Mo2Re (Fmmm), (100) surface, 7.8 Å film | r2SCAN | density of states within about 0.2 eV of the Fermi level 1.074 states/eV per atom
ordered GaAl0.5In0.5O3 (R3) | PBEsol | hole mass (harmonic mean over directions) 1.615 m_e | energy of mixing from GaAlO3 and GaInO3 in the R32 structure 3.804 meV/atom
GaN6Sc5 (P-6m2), V_Sc^0 defect (site 2 of 3), calculated in a cell of 36 atoms | PBEsol | largest spin moment on one atom 0.176 μB
rutile germanium oxide (100) surface (P4_2/mnm), slab thickness = 11.2 Å | RPBE | ionization energy 8.25 eV
AgAuPb8 (C222) | WC (remark: doubtful: it includes the strain energy of another functional's geometry) | energy of mixing from AuPb4 and AgPb4 in the Ccce structure 0.427 meV/atom
As3Mg2Sn2 (11-20) surface (R3m), slab thickness = 6.1 Å | r2SCAN | work function 4.38 eV
HfSnSe3Te (Cm) | PBE+D3(BJ) | volume 26.7 Å³/atom
NiPdSi2 (100) surface (Pmn2_1), slab thickness = 5.1 Å | PBE | density of states within about 0.2 eV of the Fermi level 0.389 states/eV per atom
rutile-type silicon(IV) oxide (110) surface, slab thickness = 14.8 Å | WC (remark: doubtful: it includes the strain energy of another functional's geometry) | surface energy 1.33 J/m2; vs experimental value: SiO2 (amorphous): mean surface energy 0.26 J/m² (296 K, total surface energy, anhydrous, heat of solution)
ordered Sc0.75In0.25N (010) surface (C2/m), slab thickness = 4.8 Å | MACE-MPA-0 (machine-learned potential) | surface energy 2.33 J/m2
SiTe3Zn (R3m), ultrathin sheet, 2 layers thick | WC | density of states within about 0.2 eV of the Fermi level 0.418 states/eV per atom
Cu2O4Pd (C2/c), V_O^0 defect, calculated in a cell of 28 atoms | HSE03 | computed widest gap near the Fermi level 0.214 eV | computed gap between filled and empty levels 0.214 eV
ordered Hg0.5Zn0.5S (11-20) surface (P3m1), slab thickness = 5.9 Å | HSE06@PBE | computed band gap 2.80 eV
SnSiO4 (Pmn21) | SevenNet-0 (machine-learned potential) | volume 10.2 Å³/atom
Ge2SSb2SeTe3 (Cm) | HSE06 | computed band gap 0.17 eV
ordered Sc0.5Al0.5N (P4/mmm), N_i^0 defect, calculated in a cell of 32 atoms | PBEsol | largest shift of a host atom 0.655 Å
GST-124 (R-3m), Cd_Sb defect, 1/8 substitution | LDA | substitution energy -0.29 eV
hcp nickel (0001) surface (P6_3/mmc), slab thickness = 18.4 Å | revPBE | net magnetic moment 0.65 μB/atom
MgO3Zn2 (I-4m2) | HSE06@PBE | computed widest gap near the Fermi level 3.243 eV | computed gap between filled and empty levels 3.243 eV; vs experimental value: MgO3Zn2 (alloy, P63mc): band gap 3.99 eV (film, optical transmission)
lithium gallium disulfide (C2) | PBE+D3(BJ) | highest zone-centre vibration of the computed cell 492.2 cm⁻¹
Ag3AlCo8Ta4 (I4/mmm) | PET-OMat-S (machine-learned potential) | shear modulus (Hill average) 73.54 GPa | Young's modulus (Hill average) 195.9 GPa | highest zone-centre vibration of the computed cell 349.7 cm⁻¹ | energy of mixing from TaCo2Ag and TaCo2Al in the P4/mmm structure -9.259 meV/atom
nickel monoaluminide (11-20) surface (R-3m), slab thickness = 6.8 Å | LDA | work function 4.40 eV; vs experimental value: NiAl (CsCl structure (B2), Pm-3m): work function 4.81 eV ((110) face, photoemission low-energy cutoff)
δ-dinickel silicide, Al_Si defect, 25% Al substitution | WC | density of states within about 0.4 eV of the Fermi level 0.439 states/eV per atom
NaSbSeTe (11-20) surface (R3m), slab thickness = 8.4 Å | PBEsol | surface energy 0.33 J/m2
O3-NaO2Sc, V_Sc^0 defect, supercell size: 28 atoms, reference: pure elements | PBEsol | formation energy 13.32 eV
MgHg2 (I4/mmm) | PBEsol (remark: doubtful: it includes the strain energy of another functional's geometry) | formation energy -0.21 eV/atom; vs experimental value: formation enthalpy -60.5 kJ/mol, or -0.209 eV/atom (298 K, Knudsen effusion mass spectrometry)
ordered Cs0.75Rb0.25GaS2 (C2) | r2SCAN0 | computed band gap 5.28 eV
Al2PAs (R3m), Pb substituting for Al (next to 1 As and 3 P), under -1.2% of biaxial strain in the (0001) plane ({111} on the underlying cubic axes), 1 in 14 | HSEsol | computed widest gap near the Fermi level 1.337 eV | computed gap between filled and empty levels 0.000 eV
NiAl3 (C2/m), (010) surface, 8.3 Å film | EAM (force field) | surface energy 1.36 J/m2
magnesium germanium diphosphide (Pna2_1) | PBE | volume 22.7 Å³/atom
HgP4 (P2_1/c), V_Hg^0 defect, P-rich limit, 40-atom supercell | PET-OMat-S+D3(BJ) (machine-learned potential) (remark: doubtful: it relaxed to a cell whose proportions differ from the given one's by over 8%) | formation energy 0.88 eV
B2 HfCo (Pm-3m) | PBE | volume 15.8 Å³/atom; vs experimental value: volume 15.84 Å³/atom (diffraction)